Simulation summary

MgCd5S6 in #157; PBEsol; volume: 24 Å³ per atom
hcp Ir; PBE; volume: 15 Å³ per atom [measured: Ir (Fm-3m): volume 14.15 Å³/atom (diffraction)]
Bi5Sb3 in R3m, +0.8% uniaxial strain along [11-20]; r²SCAN; volume: 35 Å³ per atom
Ag5CuSn6 in #164, -0.5% biaxial strain in the (0001) plane; LDA; volume: 21 Å³ per atom
TaNbS8 in #89; PBE; volume: 19 Å³ per atom
InGa3Te2Se2 in #156, -4.5% biaxial strain in the (0001) plane; PET-OMat-S+D3(BJ) (machine-learned potential); volume: 26 Å³ per atom
Heusler TiFe2Sn, -0.8% biaxial strain in the (001) plane; r²SCAN; volume: 13 Å³ per atom [measured: unstrained TiFe2Sn (Fm-3m): volume 14.01 Å³/atom (diffraction)]
4H-Ge, +2.4% biaxial strain in the (0001) plane; Tersoff (force field); volume: 24 Å³ per atom [measured: unstrained Ge (Fd-3m): volume 22.63 Å³/atom (298 K, diffraction)]
AlInGa6Sb8 in F-43m; PBE; volume: 31 Å³ per atom
Mo3C in #62; PBEsol; volume: 13 Å³ per atom
Zn3Sb2 in #224; PBEsol; volume: 24 Å³ per atom
MnHgSe2 in #8, +3% uniaxial strain along [001]; PBE; volume: 28 Å³ per atom
CdZnSe2 in #156; LDA; volume: 24 Å³ per atom
InGa2As3 in I-4m2; PBEsol; volume: 24 Å³ per atom
Ti2NbN3 in #59; PET-MAD-S 1.6 (machine-learned potential); volume: 10 Å³ per atom
GaB3N3As in #25; PBE+D3(BJ); volume: 14 Å³ per atom
HgMgSeTe in #123; LDA; volume: 24 Å³ per atom
Cd4GeSiO8 in #82; PBEsol; volume: 14 Å³ per atom
A-type La2O3, +0.75% biaxial strain in the (0001) plane; PBEsol; volume: 16 Å³ per atom [measured: unstrained La2O3 (Ia-3): volume 18.62 Å³/atom (diffraction)]
graphite (C) in #194, +0.5% biaxial strain in the (0001) plane; rev-vdW-DF2; volume: 9 Å³ per atom [measured: unstrained C (P63/mmc): volume 8.82 Å³/atom (diffraction)]
zeta′-Au5Sn; PBE; volume: 19 Å³ per atom [measured: volume 17.88 Å³/atom (diffraction)]
TaNbCo4 in #216, spins alternating (001) planes; PBEsol; volume: 12 Å³ per atom
AlBNP in #156; LDA; volume: 13 Å³ per atom
MnHfO2Br2 in Cmm2; vdW-DF-cx; volume: 20 Å³ per atom
Co3Pd5Ni2 in #156, +1.5% uniaxial strain along [11-20]; SevenNet-l3i5 (machine-learned potential); volume: 13 Å³ per atom
NbTaSi in #46; MACE-MPA-0 (machine-learned potential); volume: 16 Å³ per atom
NbFe6Ge6 in #191; PBE; volume: 14 Å³ per atom [measured: volume 13.40 Å³/atom (diffraction)]
PrBiTe2Cl2 in P4mm, +0.5% uniaxial strain along [110]; MACE-MPA-0+D3(BJ) (machine-learned potential); volume: 28 Å³ per atom
CrFeBr4 in Cm; vdW-DF2; volume: 28 Å³ per atom
Al2Rh in P4/mmm; WC; volume: 17 Å³ per atom
NbTiSiGe in Pm; PBE; volume: 16 Å³ per atom
SnGe2Si3N8 in #6, +1.2% biaxial strain in the (001) plane; MACE-MPA-0 (machine-learned potential); volume: 12 Å³ per atom